Calculated properties

1. hexagonal molybdenum monoboride (MoB) (P6̄m2, #187): GGA-PBEsol N(E) within ~0.2 eV of E_F 0.907 states/eV per atom, ⟨v_F⟩ 4.249 10⁵ m/s
2. hexagonal NbVN₂ (P6̄m2, #187): revPBE N(E) within ~0.2 eV of E_F 0.318 states/eV per atom, ⟨v_F⟩ 3.043 10⁵ m/s
3. orthorhombic TiWC (Cmmm, #65), at the lattice parameters of HfTiC: GGA-PBEsol N(E) within ~0.2 eV of E_F 0.593 states/eV per atom, direction-averaged Drude plasma frequency 3.665 eV, mean ρ_0 × λ over crystal directions 14.91 10⁻¹⁶ Ω m²
4. Cr3Si (Pm-3n): DFT-LDA N(E) within ~0.2 eV of E_F 0.664 states/eV per atom
5. hexagonal IrRu (P6̄m2, #187), at the lattice parameters of LiIr: GGA-PBEsol N(E) within ~0.2 eV of E_F 0.876 states/eV per atom
6. Nb2CSi (P-6m2): r²SCAN N(E) within ~0.2 eV of E_F 0.391 states/eV per atom, ⟨v_F⟩ 3.115 10⁵ m/s, isotropic shear modulus μ (Hill approximation) 73.37 GPa, Young's modulus E in the Hill approximation 197.1 GPa, second-order elastic constant C11 272.6 GPa, second-order elastic constant C12 218.1 GPa
7. cubic aluminum (Al) (Fm3̄m, #225), biaxially strained by -0.5% in the (110) plane: GGA-PBEsol N(E) within ~0.2 eV of E_F 0.406 states/eV per atom, ⟨v_F⟩ 14.26 10⁵ m/s, direction-averaged Drude plasma frequency 12.42 eV, mean ρ_0 × λ over crystal directions 5.035 10⁻¹⁶ Ω m² [measured: unstrained Al (Fm-3m): plasma energy = 14.76 eV (Drude parameter), product of resistivity and mean free path = 7.6 10⁻¹⁶ Ω m² (single crystal, by Fuchs' model, residual resistivity against thickness)]
8. cubic sodium (Na) (Im3̄m, #229): r²SCAN N(E) within ~0.2 eV of E_F 0.442 states/eV per atom, ⟨v_F⟩ 11.21 10⁵ m/s, direction-averaged Drude plasma frequency 6.115 eV, mean ρ_0 × λ over crystal directions 14.30 10⁻¹⁶ Ω m² [measured: plasma energy = 5.91 eV (from optical plasma edge, core polarisation neglected)]
9. hexagonal MoTiN₂ (P6̄m2, #187): WC N(E) within ~0.2 eV of E_F 0.347 states/eV per atom, ⟨v_F⟩ 2.079 10⁵ m/s
10. breithauptite (nickel antimonide) (P6₃/mmc, #194), uniaxially strained by -3% along [0001]: DFT-LDA N(E) within ~0.2 eV of E_F 0.511 states/eV per atom, ⟨v_F⟩ 6.114 10⁵ m/s, energy difference ΔE with respect to the unstrained lattice 8.324 meV/atom, stress along the uniaxial loading direction (positive for tension) -5.341 GPa
11. tetragonal WAs (I4₁md, #109): DFT-LDA N(E) within ~0.2 eV of E_F 0.623 states/eV per atom, ⟨v_F⟩ 4.145 10⁵ m/s
12. cubic yttrium hexaboride (YB₆) (Pm3̄m, #221), +4.5% biaxial strain in (001), no Poisson relaxation: r²SCAN N(E) within ~0.2 eV of E_F 0.130 states/eV per atom, energy difference ΔE with respect to the unstrained lattice 56.37 meV/atom, average in-plane stress (tensile positive) 18.62 GPa
13. orthorhombic iridium monosilicide (IrSi) (Pnma, #62), at the lattice parameters of NiSi: GGA-PBE N(E) within ~0.2 eV of E_F 0.492 states/eV per atom
14. fluorite-type PtGa2 (Fm-3m), -3% biaxial strain in the (110) plane: GGA-PBE N(E) within ~0.2 eV of E_F 0.369 states/eV per atom, ⟨v_F⟩ 10.64 10⁵ m/s, average in-plane stress (tensile positive) -4.545 GPa
15. antiperovskite ZnNi₃N: GGA-PBEsol N(E) within ~0.2 eV of E_F 0.635 states/eV per atom, direction-averaged Drude plasma frequency 3.564 eV, mean ρ_0 × λ over crystal directions 12.97 10⁻¹⁶ Ω m²
16. alpha-Sn (Fd-3m): revPBE (remark: doubtful) N(E) within ~0.2 eV of E_F 0.053 states/eV per atom
17. 211 MAX phase AlTi₂C, biaxially strained by +1% in the (0001) plane: vdW-DF N(E) within ~0.2 eV of E_F 0.337 states/eV per atom
18. tetragonal RuZrN (P4/nmm, #129), at the lattice parameters of ZrWN: GGA-PBE N(E) within ~0.2 eV of E_F 0.793 states/eV per atom, DOS spin polarization near E_F 6.04 %, maximum local spin moment 0.471 Bohr magnetons
19. tetragonal sodium zinc antimonide (NaZnSb) (P4/nmm, #129), biaxially strained by -1% in the (001) plane: PW91 N(E) within ~0.2 eV of E_F 0.092 states/eV per atom
20. alpha-calcium, biaxially strained by -1% in the (111) plane: PBE+D4 N(E) within ~0.2 eV of E_F 1.285 states/eV per atom, ⟨v_F⟩ 3.729 10⁵ m/s, direction-averaged Drude plasma frequency 4.064 eV, Drude plasma frequency for light polarized in the basal plane 4.072 eV, unscreened plasma frequency along c 4.048 eV, mean ρ_0 × λ over crystal directions 12.37 10⁻¹⁶ Ω m²
21. B1 lanthanum antimonide, biaxially strained by -3% in the (001) plane: PBE+D3 (remark: doubtful) N(E) within ~0.2 eV of E_F 0.170 states/eV per atom
22. B2 MgY (Pm-3m): GGA-PBEsol N(E) within ~0.2 eV of E_F 1.262 states/eV per atom, ⟨v_F⟩ 3.015 10⁵ m/s, direction-averaged Drude plasma frequency 3.789 eV, mean ρ_0 × λ over crystal directions 11.26 10⁻¹⁶ Ω m²
23. cubic lithium aluminide (LiAl) (Fd3̄m, #227), at the lattice parameters of LiZn: optB86b-vdW N(E) within ~0.2 eV of E_F 0.154 states/eV per atom, ⟨v_F⟩ 5.127 10⁵ m/s, isotropic shear modulus μ (Hill approximation) 45.65 GPa, Young's modulus E in the Hill approximation 113.4 GPa, second-order elastic constant C11 102.9 GPa, second-order elastic constant C12 58.57 GPa
24. Al2Sn (Fm-3m): r²SCAN (remark: doubtful) N(E) within ~0.2 eV of E_F 0.247 states/eV per atom
25. Zr4Al2CN (P-3m1): r²SCAN N(E) within ~0.2 eV of E_F 0.381 states/eV per atom, isotropic shear modulus μ (Hill approximation) 98.45 GPa, Young's modulus E in the Hill approximation 238.8 GPa, second-order elastic constant C11 265.3 GPa, second-order elastic constant C12 62.06 GPa, second-order elastic constant C13 88.10 GPa
26. Mo (Im-3m), at 15 GPa: GGA-PBEsol N(E) within ~0.2 eV of E_F 0.608 states/eV per atom, ⟨v_F⟩ 8.356 10⁵ m/s, direction-averaged Drude plasma frequency 9.387 eV, mean ρ_0 × λ over crystal directions 5.450 10⁻¹⁶ Ω m² [measured: Mo (Im-3m): product of resistivity and mean free path = 6.2 10⁻¹⁶ Ω m² (film, 295 K, by Fuchs' model, Fuchs-Sondheimer fit of resistivity against thickness); Mo (Im-3m) at ambient pressure: plasma energy = 7.46 eV (by Drude fit to optical constants)]
27. Lu (P63/mmc): GGA-PBE N(E) within ~0.2 eV of E_F 1.625 states/eV per atom, direction-averaged Drude plasma frequency 4.398 eV, Drude plasma frequency for light polarized in the basal plane 3.713 eV, unscreened plasma frequency along c 5.520 eV, mean ρ_0 × λ over crystal directions 9.377 10⁻¹⁶ Ω m², ab-plane ρ × λ 13.56 10⁻¹⁶ Ω m²
28. NaCl-type cadmium telluride: WC N(E) within ~0.2 eV of E_F 0.436 states/eV per atom, ⟨v_F⟩ 5.898 10⁵ m/s
29. trigonal copper dialuminide (CuAl₂) (P3̄m1, #164), at the lattice parameters of NiAl₂: r²SCAN N(E) within ~0.2 eV of E_F 0.242 states/eV per atom, direction-averaged Drude plasma frequency 7.826 eV, Drude plasma frequency for light polarized in the basal plane 8.551 eV, unscreened plasma frequency along c 6.124 eV, mean ρ_0 × λ over crystal directions 9.800 10⁻¹⁶ Ω m², ab-plane ρ × λ 8.581 10⁻¹⁶ Ω m²
30. WAlB (Cmcm): DFT-LDA N(E) within ~0.2 eV of E_F 0.198 states/eV per atom
31. Ta (Im-3m), +1% biaxial strain in the (001) plane, other dimensions held: r²SCAN N(E) within ~0.2 eV of E_F 1.279 states/eV per atom, ⟨v_F⟩ 6.033 10⁵ m/s, direction-averaged Drude plasma frequency 8.659 eV, Drude plasma frequency for light polarized in the basal plane 8.614 eV, unscreened plasma frequency along c 8.750 eV, mean ρ_0 × λ over crystal directions 4.423 10⁻¹⁶ Ω m² [measured: unstrained Ta (Im-3m): plasma energy = 6.2 eV, plasma energy = 7.2 eV (295 K, Drude fit)]
32. B11 AgTi (P4/nmm, #129), biaxially strained by +1.5% in the (001) plane: PBE+rVV10L N(E) within ~0.2 eV of E_F 0.443 states/eV per atom, average in-plane stress (tensile positive) 2.084 GPa